First-principles data

When nickel monoxide (P63/mmc, No. 194) is calculated with r2SCAN+U, the magnetic moment per atom is 0.00 μ_B/atom.

We ran r2SCAN meta-GGA on Sr2As (I4/mmm, No. 139) and found that its V/N is 32.9 Å^3/atom.

We ran r2SCAN+rVV10 on HgTaS2 (P-6m2, No. 187) and found that its ΔH_f is -0.90 eV per atom.

We ran HSE06+D3 on boron iodide (P63/mmc, No. 194) and found that its V/N is 46.9 Å^3/atom. Measurements on BI3 (P63/m) find a volume of 38.48 Å³/atom (diffraction).

When CeZrV2Ge2 (P21/m, No. 11) is calculated with DFT (PBE), the mass per unit volume is 7.33 g/cm³, the energy above the convex hull of competing phases is 42 meV per atom, the E_coh per atom is 5.35 eV per atom and the density of states at the Fermi energy is 1.04 per eV per atom.

When Lu3Ru9Be2B4 (P6/mmm) is calculated with r2SCAN meta-GGA, the ΔH_f is -0.41 eV per atom.

When ordered SrSe0.25S0.75 (C2/m, No. 12) is calculated with r2SCAN+rVV10, the computed band gap is 2.72 eV.

We ran r2SCAN meta-GGA on Li2LuAuCl6 (P-1) and found that its mass per unit volume is 3.80 g/cm³ and its E_coh per atom is 3.74 eV per atom.

We ran r2SCAN+U on SrLaCuFeO5 (P4mm, No. 99) and found that its ΔH_f is -2.44 eV per atom.

When EuCuScTe3 (Cmcm, No. 63) is calculated with r2SCAN+rVV10, the maximum local magnetic moment is 6.90 μ_B, the net magnetization is 0.51 T and the energy advantage of parallel spin alignment over the best alternative arrangement is 1 meV per magnetic atom.

When BiMnTaO6 (P312, No. 149) is calculated with r2SCAN+U, the mass per unit volume is 7.91 g/cm³.

We ran r2SCAN meta-GGA on Fe2NiP (I-4) and found that its V/N is 11.3 Å^3/atom.

When ScW3Re2B4 (Pmmm, No. 47) is calculated with r2SCAN meta-GGA, the bulk modulus B_0 is 318 GPa.

We ran r2SCAN+rVV10 on KHoS2 (R-3m, No. 166) and found that its ΔH_f is -2.21 eV per atom.

We ran HSE06 hybrid DFT on spinel cadmium indium selenide and found that its computed band gap is 1.09 eV. As measured, CdIn2Se4 (α, P-42m) has a band gap of 1.55 eV (indirect, photoconductivity).

When CsCuHgS2 (Cm, No. 8) is calculated with r2SCAN meta-GGA, the V/N is 26.0 Å^3/atom.

When TmAg4Al (R3m, No. 160) is calculated with r2SCAN meta-GGA, the mass per unit volume is 9.42 g/cm³, the energy above the convex hull of competing phases is -6 meV per atom and the density of states at the Fermi energy is 0.11 per eV per atom.

We ran r2SCAN+rVV10 on Be2HCl3 (C2, No. 5) and found that its ΔH_f is -1.26 eV per atom.

We ran r2SCAN meta-GGA on Ta2VCo (Amm2, No. 38) (remark: the magnetic order is undecided) and found that its magnetic moment per atom is 0.00 μ_B/atom.

We ran r2SCAN meta-GGA on Mn4Ir4H (P4/mmm, No. 123) and found that its maximum local magnetic moment is 3.45 μ_B, its net magnetization is 0.00 T, its magnitude of the spin polarisation of the Fermi-level density of states is 0.0 % and its energy advantage of parallel spin alignment over the best alternative arrangement is -174.1 meV per magnetic atom.

When NaCoSeCl (P4/nmm) is calculated with r2SCAN+rVV10, the maximum local magnetic moment is 1.76 μ_B, the net magnetization is 0.00 T, the magnitude of the spin polarisation of the Fermi-level density of states is 0.0 % and the energy advantage of parallel spin alignment over the best alternative arrangement is -59 meV per magnetic atom.

When beta-mercuric sulfide is calculated with DFT (PBE), the magnetic moment per atom is 0.00 μ_B/atom.

When β-silver orthovanadate is calculated with DFT (PBE), the V/N is 15.8 Å^3/atom. In experiments on Ag3VO4 (C2/c), the volume is 14.58 Å³/atom (100 K, diffraction).

We ran r2SCAN+U on Fe2OF4 (C2/m, No. 12) and found that its mass per unit volume is 3.59 g/cm³ and its energy above the convex hull of competing phases is 36 meV per atom.